[r²SCAN+rVV10] Cs₂MgBr₄ (No. 62): average volume per atom = 38.2 Å³/atom
[r2SCAN] KCuSe (P4/nmm): average volume per atom = 22.8 Å³/atom [experimental value: KCuSe (P63/mmc): volume 24.06 Å³/atom (diffraction)]
[r2SCAN] ScVFeSi₂ (No. 12), spin polarization neglected: average volume per atom = 14.2 Å³/atom
[PBE] Al₃C₂N₃ (No. 8): average volume per atom = 10.3 Å³/atom
[PBE] Bi₂O₃ (bismuth oxide) (No. 155): average volume per atom = 18.3 Å³/atom [experimental value: Bi2O3 (P-421c): volume 16.91 Å³/atom (diffraction)]
[PBE] Ba₂Eu₂Hf₃O₁₀ (No. 139): average volume per atom = 15.1 Å³/atom
[r²SCAN+rVV10] 2H-tungsten ditelluride: average volume per atom = 25.8 Å³/atom
[r²SCAN+rVV10] NaNi3O6 (C2/m): average volume per atom = 11.2 Å³/atom
[HSE06] Y₂Mo₂O₇ pyrochlore: average volume per atom = 12.2 Å³/atom [experimental value: volume 12.17 Å³/atom (diffraction)]
[r²SCANh] Ba₂(SeO₃)(SeO₄) (No. 11): average volume per atom = 16.4 Å³/atom
[PBE] Cd2AsCl2 (P21/c): average volume per atom = 27.5 Å³/atom [experimental value: volume 25.63 Å³/atom (diffraction)]
[r²SCAN+rVV10] LiZr3S6 (R-3): average volume per atom = 21.1 Å³/atom
[r²SCAN+U] Ca₂Ni₅O₈ (No. 71): average volume per atom = 10.4 Å³/atom
[PBE] Rb₃SbS₄ (No. 36): average volume per atom = 34.6 Å³/atom [experimental value: Rb3SbS4 (Pnma): volume 32.73 Å³/atom (diffraction)]
[r2SCAN] Mn₃InB (No. 221): average volume per atom = 14.2 Å³/atom
[r²SCAN+U] NaNiInF₆ (No. 163): average volume per atom = 13.4 Å³/atom